Task: estimate the DFT (PBEsol) result for Zn5AlV2 in C222, #21.
Answer: density of states within about 0.2 eV of the Fermi level 0.755 states/eV per atom, spin polarisation near the Fermi level -11.99 % and largest spin moment on one atom 1.794 μB

Task: estimate the DFT (r2SCAN) result for GaMo2Ta in P4/mmm, #123.
Answer: density 11.51 g/cm³, mean distance to the nearest neighbour 2.686 Å, lattice constant a 3.340 Å, lattice constant c 5.724 Å and mean distance from the Mo site to its 14 nearest neighbours 2.943 Å

Task: estimate the hybrid DFT (HSE06) result for Zn5MgS4Te2 in Cm, #8 (using the CdZn5S4Te2 cell parameters).
Answer: computed band gap 1.9 eV

Q: What does DFT (PBEsol) give for La2Bi2O4SeS in Pm?
A: The bulk modulus is 80 GPa.

Task: estimate the vdW-DF-cx result for InCdMoF6 in P312, #149.
Answer: formation energy -2.1 eV/atom

Task: estimate the r²SCAN+D3(BJ) result for zirconium diselenide in P63/mmc, #194.
Answer: volume 26 Å³/atom

Q: What does DFT (r2SCAN) give for ordered Al0.4In0.6P0.8Sb0.2 in R3m, #160 (remark: doubtful: the gap is so narrow that the bands may be crossed or inverted)?
A: The computed smallest direct gap is 0.015 eV.

Q: What does rVV10 give for Nb2TiPtS8 in P3m1, #156 ((0001) biaxial strain, ε_∥ = +2.4%, ε_⊥ = 0)?
A: The lowest optical phonon at the zone centre (negative if imaginary) is 19.07 cm⁻¹.

Task: estimate the DFT (PBEsol) result for ZnSn3SSe3 in R3m, #160.
Answer: volume 24 Å³/atom

Task: estimate the DFT (PBEsol) result for TiAl2 in P63/mmc (on the lattice of ScAl2) (remark: doubtful: the average over energy may be far from the value at the Fermi level itself, and can even change the other way).
Answer: density of states within about 0.4 eV of the Fermi level 0.594 states/eV per atom

Q: What does SevenNet-l3i5 (machine-learned potential) give for Ga2MgCa in Fm-3m, #225?
A: The longitudinal speed of sound in a polycrystal is 4.428 km/s, the transverse speed of sound in a polycrystal is 2.253 km/s and the elastic Debye temperature is 271.1 K.

Q: What does DFT (LDA) give for Zr2NbIr2 in Immm (remark: doubtful: the average over energy may be far from the value at the Fermi level itself, and can even change the other way)?
A: The density of states within about 0.2 eV of the Fermi level is 0.903 states/eV per atom.

Task: estimate the PBEsol0 result for SnHgAg2S2Se2 in Fmm2, #42.
Answer: computed band gap 1.1 eV

Task: estimate the GFN1-xTB (tight binding) result for AlP3 in R-3m, #166.
Answer: shear modulus (Hill average) 55.02 GPa, Young's modulus (Hill average) 135.9 GPa, elastic constant C11 176.1 GPa, elastic constant C12 52.33 GPa, elastic constant C13 50.53 GPa and elastic constant C33 121.2 GPa

Task: estimate the PET-OMat-S (machine-learned potential) result for Cd2Ba3Sb4 in C2/m, #12.
Answer: formation energy -0.8 eV/atom

Q: What does DFT (r2SCAN) give for Ba2ZnF6 in P-3m1 (remark: doubtful)?
A: The hole mass (harmonic mean over directions) is 3.511 m_e.

Task: estimate the WC result for MgCaSe2 in R3m, #160 (remark: doubtful: it includes the strain energy of another functional's geometry).
Answer: energy relative to the R-3m structure 71.12 meV/atom

Q: What does DFT (PBEsol) give for Al4GaN2As3 in I-4m2, #119?
A: The volume is 17 Å³/atom.

Q: What does DFT (r2SCAN) give for CoC2N2S2 in C2/m, #12?
A: The net magnetic moment is 0.4 μB/atom.

Q: What does AM05 give for MoPt2Co in P4/mmm (remark: doubtful: it includes the strain energy of another functional's geometry)?
A: The formation energy is -0.2 eV/atom.

Q: What does PET-OMat-S (machine-learned potential) give for Mo4AuC2As in P-6m2?
A: The formation energy is -0.1 eV/atom.

Q: What does DFT (r2SCAN) give for calcium tin oxide in R3c, #161?
A: The volume is 13 Å³/atom.
Experiment gives CaSnO3 (Pm-3m) a volume of 10.97 Å³/atom (diffraction).

Task: estimate the hybrid DFT (HSE06) result for Ca2CdTe3 in P-3m1 (on the lattice of Ca2MgTe3).
Answer: computed band gap 1.8 eV

Q: What does DFT (PBEsol) give for bcc tungsten (ε_[110] = +2.25%, uniaxial)?
A: The electron-phonon coupling constant λ is 0.303 and the electrons' mean free path at 300 K is 16.71 nm.
As measured, unstrained W (bcc, Im-3m) has an electron–phonon coupling constant of 0.25.